Computed values

1. beta-silicon nitride: PBE+D3(BJ) volume 10 Å³ per atom; vs experimental value: volume = 10.39 Å³/atom (200 K, diffraction)
2. AuSn2In2 (C222): r²SCAN volume 25 Å³ per atom